First-principles data

formula  space group  system  theory  remark  result  lab value
tetragonal Rh₉CrV₂  P4/mmm  -  HSE06 hybrid DFT  -  net magnetization 0.27 μB per atom  -
hexagonal LiNaB₂C₂  P6̄m2  +2% uniaxial deformation along [0001]  HSE06@PBE  -  calculated electronic band gap 1.71 eV  -
Ba2InO3Br  P4/nmm  -  MACE-MPA-0 (machine-learned potential)  -  VRH shear modulus G 25.70 GPa; isotropic Young's modulus in the Voigt–Reuss–Hill (VRH) scheme 64.03 GPa; C11 93.82 GPa; C12 50.17 GPa; C13 26.40 GPa; C33 38.56 GPa  -
Sc2InTe  R-3m  -  MACE-MPA-0 (machine-learned potential)  -  VRH shear modulus G 28.43 GPa; isotropic Young's modulus in the Voigt–Reuss–Hill (VRH) scheme 73.20 GPa; C11 91.61 GPa; C12 34.14 GPa; C13 46.41 GPa; C33 79.29 GPa  -
cubic RhHfLiGe  F4̄3m  -  MACE-MPA-0 (machine-learned potential)  -  vL (polycrystal) 5.195 km s⁻¹; polycrystalline transverse sound velocity 2.594 km s⁻¹; Debye temperature ΘD from the average sound velocity 351.7 K  -
tetragonal CuRu₂Ti₃  P4/mmm  -  GGA-PBEsol  -  volume per atom 14.1 A^3/atom  -
hexagonal AlAgZr  P6̄2m  -  GGA-PBEsol  -  volume per atom 18.3 A^3/atom  -
bcc Ar  -  -  SCAN  -  CBM effective mass 0.61 mₑ  Ar (solid, Fm-3m): electron mass = 0.45 m_e (from Wannier series of CH3I impurity, impurity exciton spectra)
tetragonal ZrCo₂Si₂  I4/mmm  -  LAK  -  electronic density of states near the Fermi level (within about 0.2 eV) 0.394 states/eV per atom  -
tetragonal SnPbGa₂Rb₂  P4mm  -  DFT-LDA  doubtful  electronic density of states near the Fermi level (within about 0.2 eV) 0.434 states/eV per atom  -
tetragonal Ir₉CrV₂  P4/mmm  -  GGA-PBEsol  doubtful: two programs disagree under PBEsol  electronic density of states near the Fermi level (within about 0.4 eV) 0.729 states/eV per atom; maximum atom-resolved spin moment 1.476 μ_B  -
monoclinic Co₄V₃TaGe₄  Cm  -  MACE-MPA-0 (machine-learned potential)  -  formation energy per atom -0.33 eV/atom  -
tetragonal Cd₂SeO  P4̄m2  -  HSE06 hybrid DFT  -  D_calc 6.193 g/cm3; average distance from each atom to its closest neighbor 2.384 Å; a 4.110 Å; length of lattice vector c 10.15 Å; Cd-site bond distance averaged over the first neighbor shell 2.372 Å  -
rhombohedral AgTcF₆  R3̄  -  r2SCAN meta-GGA  doubtful: two programs disagree under PBEsol  a 5.129 Å  -
Ca2CoO3Br  P4/nmm  -  rVV10  -  C44 24.19 GPa; isotropic Poisson ratio (VRH) 0.236  -
monoclinic GaB₃NPAs₂  Cm  -  GGA-PBEsol  -  VRH shear modulus G 109.1 GPa; isotropic Young's modulus in the Voigt–Reuss–Hill (VRH) scheme 263.5 GPa; median optical excitation energy 4.859 eV; isotropic Poisson ratio (VRH) 0.208; estimated Vickers hardness (empirical correlation) 16.47 GPa  -
orthorhombic N  Immm  pressure: 1.5 GPa  r2SCAN+D3(BJ)  -  strong optical absorption onset E_onset at 10 μm⁻¹ 8.257 eV; reflectivity at 589 nm 3.977 %; refractive index at 589 nm 1.498; k (589 nm) 0.000; refractive index at 193 nm 1.680; k (193 nm) 0.000  N2 (solid) at ambient pressure: refractive index = 1.22 (at 488 nm, 60 K)
monoclinic HfCs₂Cl₄Br₂  C2/m  -  r2SCAN meta-GGA  doubtful  CBM effective mass 2.13 mₑ  -
tetragonal Al₄InP₄As  I4̄  -  MACE-MPA-0 (machine-learned potential)  -  volume per atom 22.3 A^3/atom  -
monoclinic Zn₄PbS₂Te₃  Cm  keeping the CdZn₄S₂Te₃ lattice  r2SCAN meta-GGA  -  mh* (harmonic average over directions) 0.943 mₑ  -
orthorhombic PtCo₂  Cmcm  -2.4% uniaxial deformation along [100]  PBEsol+DMFT  -  largest paramagnetic-state d-shell local moment at long times 0.965 μ_B; largest instantaneous d-shell magnetic moment 1.690 μ_B; QP mass enhancement 2.311  -
NiAs-type PdTe  -  -  GGA-PBEsol  -  volume per atom 21.0 A^3/atom  volume = 21.17 Å³/atom (diffraction)
monoclinic Ni₃Pt₂Co₂  C2/m  +0.8% uniaxial deformation along [010]  GGA-PBEsol  -  longest Ni–neighbour distance in the first coordination sphere 2.604 Å; average strain perpendicular to the loading direction -0.295 %  -
tetragonal Ni₄CoY₂Si₃  P4̄m2  +2% [100] uniaxial strain, lateral dimensions fixed  SOGGA  -  electronic density of states near the Fermi level (within about 0.2 eV) 0.817 states/eV per atom; spin polarization near EF -21.31 %; maximum atom-resolved spin moment 1.560 μ_B; strain energy per atom 3.980 meV atom⁻¹; σ_uniaxial (tensile > 0) 4.613 GPa  -
orthorhombic Ru₃WTi₂Si₃  Amm2  keeping the Zr₂WRu₃Si₃ lattice  OFR2  -  electronic density of states near the Fermi level (within about 0.2 eV) 0.705 states/eV per atom  -
tetragonal AlZn₂Au₄  I4/mmm  +2.4% equibiaxial strain in (001)  r2SCAN meta-GGA  doubtful  strain energy per atom 3.533 meV atom⁻¹  -
tetragonal AlNaSe₂  I4̄2d  -  GGA-PBEsol  -  mh* (harmonic average over directions) 0.551 mₑ; C11 66.60 GPa; C12 24.79 GPa; C13 26.42 GPa; C33 24.12 GPa  -
RbCr5S8  C2/m  +0.5% biaxial strain in the (001) plane  HSE06 hybrid DFT  -  maximum atom-resolved spin moment 3.090 μ_B  -
YAgAl  C2/m  -  HSE06 hybrid DFT  -  formation energy per atom -0.47 eV/atom  -
rhombohedral VMn₃Ag₃S₈  R3̄m  keeping the Ag₃Mn₃VSe₈ lattice  HSE06 hybrid DFT  -  calculated electronic band gap 0.00 eV  -
monoclinic Ni₃Pt₃Fe₂  Cm  -  HSE06 hybrid DFT  -  net magnetization 1.28 μB per atom  -
Ca3NiMnO6  R-3c  -3.6% biaxial strain in the (11-20) plane  GGA-PBEsol  not the ground state  strong optical absorption onset E_onset at 10 μm⁻¹ 2.959 eV; k (589 nm) 0.196; refractive index at 193 nm 2.061; k (193 nm) 1.050  -